DFT results

Task: estimate the HSE06+D3(BJ) result for monoclinic MgNb<sub>2</sub>O<sub>2</sub>F<sub>8</sub> (#12).
Answer: calculated bandgap energy 6.56 eV

Q: What does rMS-RPBEl give for Li4CuNBrCl (Imm2)?
A: The calculated bandgap energy is 1.53 eV.

Task: estimate the SOGGA11-X result for triclinic CdAlGaSe<sub>3</sub>Te (#1) (-1.5% biaxial strain parallel to (100)).
Answer: calculated bandgap energy 4.20 eV

Task: estimate the WC result for CuGaSn (P4/nmm).
Answer: calculated bandgap energy 0.00 eV

Task: estimate the HSE06 result for monoclinic GeZr<sub>2</sub>O<sub>6</sub> (#8).
Answer: calculated bandgap energy 4.30 eV

Q: What does r²SCAN give for trigonal ordered Ga<sub>0.5</sub>Al<sub>2.5</sub>N<sub>2</sub>P (#156) (under 4.5 GPa)?
A: The calculated bandgap energy is 0.00 eV.

Q: What does WC give for trigonal SrMg<sub>5</sub>Bi<sub>4</sub> (#164)?
A: The calculated bandgap energy is 0.18 eV.

Q: What does HSE06 give for tetragonal ordered RbNaSe<sub>0.5</sub>Te<sub>0.5</sub> (#99) (in the Cs<sub>2</sub>Na<sub>2</sub>SeTe lattice)?
A: The calculated bandgap energy is 2.48 eV.

Task: estimate the HISS result for tetragonal Ni<sub>5</sub>PTe<sub>2</sub> (#139) (in the Ni<sub>5</sub>AsTe<sub>2</sub> lattice).
Answer: calculated bandgap energy 0.00 eV

Q: What does HSE06 give for TaNbCo3Cu (R3m) (+3% biaxial strain in the (0001) plane)?
A: The calculated bandgap energy is 0.00 eV.

Q: What does r2SCAN+rVV10 give for rhombohedral ordered Cd<sub>0.2</sub>Zn<sub>0.8</sub>S<sub>0.8</sub>Se<sub>0.2</sub> (#160)?
A: The calculated bandgap energy is 1.22 eV.

Task: estimate the r²SCAN result for trigonal Ag<sub>2</sub>LiRhH<sub>6</sub> (#164).
Answer: calculated bandgap energy 1.10 eV

Task: estimate the RS-DDH result for monoclinic SrSn<sub>2</sub>TeS<sub>2</sub> (#5).
Answer: calculated bandgap energy 0.62 eV

Task: estimate the HISS result for tetragonal Nb<sub>2</sub>Te (#129).
Answer: calculated bandgap energy 0.00 eV

Q: What does HSE06 give for monoclinic KSbS<sub>2</sub> (#15) (uniaxial strain ε = +0.75% along [010])?
A: The calculated bandgap energy is 2.30 eV.
Experiment gives unstrained KSbS2 (C2/c) a band gap of 1.67 eV (polycrystal, 300 K, database entry flagged as not calculated).

Q: What does rev-vdW-DF2 give for tetragonal TaSiP (#129) (in the TaSiAs lattice)?
A: The calculated bandgap energy is 0.00 eV.

Task: estimate the HSE06 result for rhombohedral CaPd<sub>2</sub>Sn (#166) (under uniaxial strain of +4.5% in the [1-100] direction, other dimensions fixed).
Answer: calculated bandgap energy 0.00 eV

Task: estimate the r2SCAN+D3(BJ) result for trigonal Ge<sub>3</sub>Ga<sub>3</sub>Sb<sub>3</sub>SeS<sub>2</sub> (#157) (uniaxial strain ε = +1% along [11-20]).
Answer: calculated bandgap energy 0.66 eV

Task: estimate the HSE06 result for tetragonal gallium arsenate (GaAsO<sub>4</sub>) (#82) (in the GaVO<sub>4</sub> lattice).
Answer: calculated bandgap energy 4.91 eV

Task: estimate the HSE06 result for hexagonal HfZrCSb (#186).
Answer: calculated bandgap energy 0.00 eV

Task: estimate the DD-RSH-CAM result for monoclinic ordered Ga<sub>0.4</sub>Al<sub>0.6</sub>P (#5).
Answer: calculated bandgap energy 2.31 eV

Q: What does WC give for tetragonal AuPd (#141)?
A: The calculated bandgap energy is 0.00 eV.

Q: What does r2SCAN+D3(BJ) give for zinc blende beryllium telluride (+1.2% biaxial strain parallel to (110))?
A: The calculated bandgap energy is 2.26 eV.
As measured, unstrained BeTe (F-43m) has a band gap of 2.8 eV.

Task: estimate the HSE06 result for tetragonal TiSi<sub>3</sub>C<sub>4</sub> (#115).
Answer: calculated bandgap energy 1.88 eV

Q: What does HSE06 give for trigonal Ba<sub>3</sub>SrTa<sub>2</sub>O<sub>9</sub> (#164) (-1% biaxial strain parallel to (0001))?
A: The calculated bandgap energy is 4.98 eV.

Task: estimate the HSE06 result for rhombohedral ordered Mg<sub>0.2</sub>Cd<sub>0.8</sub>S<sub>0.4</sub>Se<sub>0.6</sub> (#160) (uniaxial strain ε = -3% along [0001]).
Answer: calculated bandgap energy 1.90 eV

Task: estimate the HSE06 result for monoclinic Li<sub>2</sub>LuBiTe<sub>4</sub> (#10).
Answer: calculated bandgap energy 1.79 eV

Q: What does HSE06 give for triclinic ordered AuIn<sub>0.5</sub>Ga<sub>0.5</sub>Se<sub>0.5</sub>Te<sub>1.5</sub> (#1) (under 6 GPa)?
A: The calculated bandgap energy is 1.05 eV.

Q: What does vdW-DF-cx give for Ga5Al3TeSe7 (P3m1) (-2.25% biaxial strain in the (0001) plane, other dimensions held)?
A: The calculated bandgap energy is 0.18 eV.

Q: What does r²SCAN give for MgHgZn3Se5 (R3m)?
A: The calculated bandgap energy is 0.84 eV.

Q: What does RS-DDH give for monoclinic aluminum vanadate (AlVO<sub>4</sub>) (#13) (under 3 GPa)?
A: The calculated bandgap energy is 2.89 eV.

Q: What does r2SCAN+rVV10 give for triclinic ordered GaI<sub>0.5</sub>Cl<sub>0.5</sub>Br<sub>2</sub> (#1)?
A: The calculated bandgap energy is 2.29 eV.